Computed values

Within HSE06 with spin-orbit coupling, ordered Mg$_{0.5}$Cd$_{0.5}$SiP$_2$ (space group I$\bar{4}$2m) is found to have a computed band gap of 1.4 eV.
Within r²SCAN, Pa$_{15}$SbN$_{16}$ (space group Im$\bar{3}$m) is found to have a computed band gap of 0.0 eV.
Within G0W0 with spin-orbit coupling, cubic BaZrO$_3$ (space group Pm$\bar{3}$m) is found to have a computed band gap of 5.1 eV. In the lab, it shows a band gap of 5.0 eV (perovskite, powder, optical spectroscopy).
hexagonal Bi$_2$Ge$_2$Te$_5$ (space group P$\bar{3}$m1) was studied in HSE06, where its computed band gap equals 1.0 eV.
Within HSE06, Ra5V3O12F (space group P63/m) is found to have a computed band gap of 5.6 eV.
MgTa$_2$N$_4$ (space group Cmcm) was studied in HSE06, where its computed band gap equals 1.3 eV.
Within HSE06, NaCaBN$_2$ (space group I$\bar{4}$m2) is found to have a computed band gap of 3.0 eV.
Rb2Sr(SeO3)2 (space group R-3m) was studied in HSE06, where its computed band gap equals 5.1 eV.
NdAlGe2O7 (space group P21/c) was studied in HSE06 (remark: 4f levels left out), where its computed band gap equals 5.4 eV.
Cs$_2$W(O$_2$)$_4$ (space group P2$_1$/c) was studied in r2SCAN+rVV10, where its computed band gap equals 2.9 eV.
rock-salt CaO (space group Fm$\bar{3}$m) was studied in evGW0, where its computed band gap equals 6.8 eV. Measurements on it find a band gap of 7.0 eV.
Within HSE06, ZnTiN$_2$ (space group P6$_3$/mmc) is found to have a computed band gap of 1.0 eV.
Within G0W0 with spin-orbit coupling, MgCd$_2$Se$_3$ (space group Imm2) is found to have a computed band gap of 2.5 eV.
K$_2$CuNbSe$_4$ (space group Fddd) was studied in r2SCANh, where its computed band gap equals 2.5 eV.
Within HSE06+D3, Li$_2$SrGeS$_4$ (space group I$\bar{4}$2m) is found to have a computed band gap of 3.2 eV. In the lab, it shows a band gap of 3.75 eV (tetragonal).
Within HSE06, Sr$_2$GeO$_4$ (space group P2$_1$/c) is found to have a computed band gap of 5.5 eV.